DFT results

KTlSe<sub>3</sub> [Cmc2<sub>1</sub>, #36] by r2SCAN meta-GGA -> volume per atom 30.3 Å^3/atom
Al<sub>3</sub>BSb<sub>4</sub> [Pmm2, #25] by GGA-PBEsol -> volume per atom 26.2 Å^3/atom
CsAuF<sub>6</sub> [R-3m, #166], biaxially strained by -0.5% in the (0001) plane by HSE06 hybrid DFT -> volume per atom 19.6 Å^3/atom
BaRh<sub>2</sub>Si [R-3m, #166] by r²SCAN+rVV10 -> volume per atom 21.0 Å^3/atom
YIn<sub>3</sub>Cu<sub>4</sub>O<sub>8</sub> [R-3m, #166] by r2SCAN meta-GGA -> volume per atom 14.2 Å^3/atom
Li<sub>3</sub>MoO<sub>3</sub>F<sub>3</sub> [R3, #146], biaxially strained by -1% in the (0001) plane by PET-MAD-S 1.6+D3(BJ) (machine-learned potential) -> volume per atom 9.9 Å^3/atom
Y<sub>2</sub>OSeF<sub>2</sub> [R-3m, #166] by r²SCAN+rVV10 -> volume per atom 15.4 Å^3/atom
CaAg<sub>2</sub>As<sub>2</sub> [P-3m1, #164] by GGA-PBEsol -> volume per atom 21.4 Å^3/atom
SnSi3 [Cmcm] by GFN1-xTB (tight binding) -> volume per atom 24.2 Å^3/atom
LaRh<sub>2</sub>GaGe [I4mm, #107] by PET-OMAD-S (machine-learned potential) -> volume per atom 18.3 Å^3/atom
AlCu [P6/mmm, #191] by GGA-PBEsol -> volume per atom 14.8 Å^3/atom [expt.: AlCu (C2/m): volume = 14.03 Å³/atom (diffraction)]
IrAg<sub>5</sub> [Cmmm, #65] by PET-OMat-S (machine-learned potential) -> volume per atom 17.1 Å^3/atom
CoNiCuSn<sub>2</sub> [P3m1, #156], biaxially strained by +2% in the (11-20) plane by r²SCAN+rVV10 -> volume per atom 15.7 Å^3/atom
ordered InAs<sub>0.8</sub>Sb<sub>0.2</sub> [R3m, #160], external pressure of 1 GPa by r2SCAN meta-GGA -> volume per atom 29.3 Å^3/atom
NaLi3S2 [P-4m2] by r2SCAN meta-GGA -> volume per atom 17.4 Å^3/atom
GaAlIn2PAs3 [Pmm2, #25] by SevenNet-l3i5+D3(BJ) (machine-learned potential) -> volume per atom 24.8 Å^3/atom
AgAlTeSe [I212121] by GGA-PBEsol -> volume per atom 26.9 Å^3/atom
CrSi2-type TaGe<sub>2</sub>, external pressure of 10 GPa by SevenNet-0 (machine-learned potential) -> volume per atom 15.5 Å^3/atom [expt.: TaGe2 (P6222) at ambient pressure: volume = 15.79 Å³/atom (diffraction)]
SrPtTeO<sub>6</sub> [P312, #149], biaxially strained by -4.5% in the (0001) plane by MACE-MPA-0 (machine-learned potential) -> volume per atom 14.1 Å^3/atom
Zr2Fe [I4/mcm] by r2SCAN meta-GGA -> volume per atom 18.6 Å^3/atom [expt.: volume = 19.01 Å³/atom (diffraction)]
SrNiBr<sub>6</sub> [R-3m, #166] by r2SCAN meta-GGA -> volume per atom 30.5 Å^3/atom
Cd<sub>4</sub>SnS<sub>5</sub> [I4/mmm, #139], external pressure of 0.5 GPa by r2SCAN meta-GGA -> volume per atom 20.9 Å^3/atom
Ca<sub>4</sub>LaY<sub>3</sub>Zn<sub>4</sub> [Cm, #8] by HISS+SOC -> volume per atom 29.8 Å^3/atom
Cs<sub>2</sub>MoOBr<sub>5</sub> [I4mm, #107], biaxially strained by -3% in the (001) plane by r2SCAN meta-GGA -> volume per atom 33.6 Å^3/atom